Simulation summary

SevenNet-l3i5 (machine-learned potential) run on Al₇P₃As₄ (space group C2, #5), +1% (001) biaxial strain finished: strain energy = 1.669 meV atom⁻¹, average of the two in-plane principal stresses (tension taken as positive) = 1.199 GPa
DFT (PBE) run on AgTlTe (space group Pnma, #62), +1.6% (001) biaxial strain (remark: doubtful) finished: harmonic mean of the directional hole effective masses = 0.661 m_0
MACE-MPA-0 (machine-learned potential) run on CaNd₂FeO₆ (space group R-3, #148) finished: bulk modulus B_0 = 95 GPa
r2SCAN meta-GGA run on ScAl₂GaO₆ (space group R3, #146), strained +3.38% in shear between [1-100] and [0001] finished: mean NN distance = 1.893 Å, shortest bond length from Al to its first coordination sphere = 1.851 Å, maximum first-shell Al–neighbour separation r_max = 2.008 Å
PBE0@PBE run on SiCO₄ (space group P2₁, #4) finished: theoretical band-gap energy = 9.39 eV
DFT (PBE) run on BaCaZr₂O₆ (space group P4/mmm, #123) finished: theoretical density = 5.200 g/cm3, mean NN distance = 2.244 Å, cell parameter a = 4.176 Å, c lattice constant = 8.348 Å, average Ca-site bond length (12 nearest neighbors) = 2.910 Å
PBE0 run on NaYZr2O6 (space group Cm), on the lattice of NaLaZr2O6 finished: theoretical band-gap energy = 5.57 eV
DFT-LDA run on ordered In₀.₆Ga₀.₄As (space group Cm, #8), -1% (100) biaxial strain finished: mean atomic volume = 25.2 Å³ per atom
PET-OMat-S (machine-learned potential) run on Cd5SeTe4 (space group Imm2) (remark: without LO-TO splitting) finished: highest Γ-point phonon frequency = 167 cm⁻¹
DFT (PBE) run on KPtS₆I (space group P-31c, #163) (remark: doubtful: it includes the strain energy of another functional's geometry) finished: formation energy per atom = 0.10 eV/atom
DFT (PBE) run on ordered Zr₀.₂₅Ti₀.₇₅Si (space group P2₁/m, #11), [010] axis strained uniaxially by +1.5% (remark: doubtful: the average over energy may be far from the value at the Fermi level itself, and can even change the other way) finished: average DOS within approximately ±0.4 eV of the Fermi level = 0.401 states/eV per atom
RPBE+D3 run on tetragonal bismuthyl bromide (space group P4/nmm, #129) finished: elastic stiffness c33 = 30.24 GPa, elastic stiffness c44 = 15.62 GPa, ν (Hill average) = 0.255
HSE06 hybrid DFT run on ordered Sc₀.₇₅Ga₀.₂₅N (space group Pmmm, #47) finished: theoretical band-gap energy = 1.56 eV
PET-OMat-S (machine-learned potential) run on Hf4ZrTa5Si6 (space group P3), +3.6% biaxial strain in the (0001) plane finished: strain energy = 45.65 meV atom⁻¹, average of the two in-plane principal stresses (tension taken as positive) = 11.09 GPa
HSE06 hybrid DFT run on Hg2ZnS2Se (space group I-4m2) finished: theoretical band-gap energy = 0.85 eV
PET-MAD-S 1.6 (machine-learned potential) run on Li₆SiWTe₈ (space group P-42m, #111) finished: mean atomic volume = 36.0 Å³ per atom
rev-vdW-DF2 run on Al₂PCl (space group P-6m2, #187) finished: theoretical density = 1.705 g/cm3, mean NN distance = 2.476 Å, cell parameter a = 3.874 Å, c lattice constant = 18.04 Å, average Al-site bond length (3 nearest neighbors) = 2.476 Å
DFT (PBEsol) run on Ba₂TiNbO₆ (space group P4/mmm, #123) finished: minimum optical phonon frequency ω_min at the Γ point (imaginary modes negative) = 98.22 cm⁻¹
DFT (PBEsol) run on Pt₃PdSi₄ (space group Pm, #6), +3.6% (100) biaxial strain finished: average DOS within approximately ±0.2 eV of the Fermi level = 0.291 states/eV per atom, strain energy = 33.30 meV atom⁻¹, average of the two in-plane principal stresses (tension taken as positive) = 9.206 GPa
r2SCAN meta-GGA run on Ga₄NPSb₂ (space group R3m, #160), at 1 GPa finished: cell parameter a = 3.935 Å, c lattice constant = 39.00 Å, theoretical density = 5.405 g/cm3, mean NN distance = 2.301 Å, mean distance between the Ga site and its first-shell neighbors = 2.417 Å
DFT (PBEsol) run on Ti₃NbO₈ (space group Immm, #71) finished: theoretical density = 4.707 g/cm3, mean NN distance = 1.965 Å, cell parameter a = 5.932 Å, unit cell dimension b = 6.560 Å, c lattice constant = 6.609 Å, average Nb-site bond length (6 nearest neighbors) = 1.990 Å
r2SCAN meta-GGA run on ordered RuGe₀.₂₅Si₀.₇₅ (space group R3, #146) finished: formation energy per atom = -0.55 eV/atom
SevenNet-0 (machine-learned potential) run on arsenopyrite-type cobalt diantimonide, [100] axis strained uniaxially by -1.2% finished: strain energy = 0.669 meV atom⁻¹, uniaxial stress (tension positive) = -0.873 GPa
DFT (PBE) run on thortveitite-type magnesium pyroarsenate (space group C2/m, #12), +1.5% (010) biaxial strain finished: cell parameter a = 6.747 Å, unit cell dimension b = 8.534 Å, c lattice constant = 4.902 Å, theoretical density = 3.758 g/cm3, mean NN distance = 1.771 Å, shortest bond length from O to its first coordination sphere = 1.695 Å; vs experiment: Mg2As2O7 (C2/m): a = 6.567, b = 8.524, c = 4.739 Å (X-ray diffraction, on the paper's own axes); unstrained Mg2As2O7 (thortveitite type, C2/m): density = 4.004 g/cm³ (X-ray density)
DFT-LDA run on VMoH (space group Cm, #8) finished: formation energy per atom = -0.22 eV/atom
HSE03 run on GeSSe, free-standing 2D crystal finished: ionisation energy = 6.18 eV
DFT (PBEsol) run on CuTaS3 (space group Pnma), -1.5% uniaxial strain along [001] finished: theoretical E_g (direct) = 0.351 eV; vs experiment: CuTaS3 (Pnma): optical gap = 1.0 eV (roughly, at an unstated temperature, by diffuse reflectance, on a powder)
AM05 run on MoSeTe, sheet, +1.5% biaxial strain in its plane (remark: doubtful: the gap is so narrow that the bands may be crossed or inverted) finished: theoretical E_g (direct) = 0.212 eV
MACE-MPA-0 (machine-learned potential) run on La₂Ag₃Ni₃Al₄ (space group Amm2, #38) (remark: without LO-TO splitting) finished: highest Γ-point phonon frequency = 335 cm⁻¹
AM05 run on rocksalt titanium monocarbide (space group Fm-3m, #225), at 2.5 GPa finished: average DOS within approximately ±0.2 eV of the Fermi level = 0.150 states/eV per atom, direction-averaged Drude plasma frequency = 3.580 eV, product of resistivity and electron mean free path, averaged over directions = 23.93 10⁻¹⁶ Ω m²
PBEsol+U run on MnZnSe2 (space group Cm) finished: magnetization M = 0.00 μB per atom
rigid-ion Morse (force field) run on anatase TiO2 (space group I41/amd), -3% biaxial strain in the (001) plane finished: strain energy = 20.49 meV atom⁻¹, average of the two in-plane principal stresses (tension taken as positive) = -9.471 GPa